First-principles data

MACE-MPA-0 (machine-learned potential) run on La2YScO6 (space group R3) finished: formation energy = -3.59 eV per atom
vdW-DF run on BaIr2B2 (space group I4/mmm), Cl incorporated on the B sublattice (Cl_B), 1 in 10 (remark: doubtful: it includes the strain energy of another functional's geometry) finished: substitution energy = -0.70 eV
rVV10 run on Li2WF6 (space group P-31m), neutral antisite W on the Li sublattice (W_Li), 27-atom cell finished: density of states within about 0.4 eV of the Fermi level = 0.825 states/eV per atom
DFT-HSE06 run on MnFeGe (space group P31m) (remark: doubtful: this method may have relaxed the cell to another structure than the given one) finished: density of states within about 0.4 eV of the Fermi level = 0.360 states/eV per atom, spin polarisation near the Fermi level = -8.33 %, largest spin moment on one atom = 3.877 μB
r²SCAN+D3(BJ) run on Cd5Hg3O8 (space group P1) finished: electron effective mass = 1.41 electron masses
PET-MAD-S 1.6 (machine-learned potential) run on Cd2HgS2Se (space group Imm2) finished: volume = 26.8 Å³ per atom
r²SCAN+D4 run on BaBi2O4 (space group C2/m) finished: calculated band gap = 3.06 eV
DFT-HSE06 run on Sr4GeS5 (space group I4), neutral vacancy on the S sublattice (V_S) (6-fold site), 40-atom cell, from the pure elements finished: formation energy = 4.21 eV
MACE-MPA-0 (machine-learned potential) run on RuBiO4 (space group P2_1/c) finished: formation energy = -1.22 eV per atom
HISS run on Ga2SeTe2 (space group Cc), (010) surface, 14.0 Å film finished: calculated band gap = 1.70 eV; vs measured: bulk Ga2SeTe2 (defect zincblende with ordered vacancy planes, F-43m): band gap 1.22 eV (optical transmission and reflectance)
DFT-HSE06 run on Fe3Ga2 (space group R-3m) finished: density of states within about 0.2 eV of the Fermi level = 0.267 states/eV per atom, spin polarisation near the Fermi level = -30.45 %, largest spin moment on one atom = 2.900 μB
DFT-HSE06 run on Hf2TiNi2(0 0 1) surface (space group Immm), 8.4 Å film finished: calculated band gap = 0.00 eV
r²SCAN+SOC run on Pd3CuZn (space group Cmcm), (001) surface, 6.1 Å film finished: work function = 4.91 eV
rev-vdW-DF2 run on Ag5Cu (space group P-3m1), Pt incorporated on the Cu sublattice (Pt_Cu), 1 in 4 (remark: doubtful: it includes the strain energy of another functional's geometry) finished: substitution energy = -0.40 eV
DFT-HSE06 run on nickel(II) selenide, thin (110)-oriented layer, about 9 Å thick, with Te for the outermost Se finished: calculated band gap = 0.00 eV
DFT-r2SCAN run on Pd2AuCu4 (space group Cmcm) finished: volume = 13.4 Å³ per atom
rev-vdW-DF2 run on La4Te7 (space group Cmm2), I incorporated on the Te sublattice (I_Te) (5-fold site), 1 in 21 finished: density of states within about 0.4 eV of the Fermi level = 0.169 states/eV per atom
PET-OMAD-S (machine-learned potential) run on Ga2AlAsSe3 (space group Cm) finished: formation energy = -0.55 eV per atom
DFT-r2SCAN run on Hf5Ga2Sb (space group Fmmm), As incorporated on the Sb sublattice (As_Sb), 1 in 4 finished: density of states within about 0.4 eV of the Fermi level = 0.914 states/eV per atom
SOGGA run on Ti2CdC MAX phase, neutral interstitial O atom (O_i), 32-atom cell, from the pure elements (remark: doubtful: it includes the strain energy of another functional's geometry) finished: formation energy = -3.50 eV
rigid-ion Morse (force field) run on titanium orthosilicate(0 1 0) surface (space group Cmmm), 12.6 Å film finished: surface energy = 1.69 J/m²
DFT-r2SCAN run on NaTl3Br4 (space group Cmmm), neutral vacancy on the Tl sublattice (V_Tl) (site 1 of 2), 32-atom cell, from the pure elements finished: formation energy = 1.86 eV
DFT-PBEsol run on Ca2Pd6Ge3 (space group P31m), neutral Ge-on-Pd antisite (10-fold site), 33-atom cell finished: density of states within about 0.4 eV of the Fermi level = 0.474 states/eV per atom
DFT-PBEsol run on Ta2WMn(0 0 1) surface (space group Pmma), 8.8 Å film finished: work function = 4.92 eV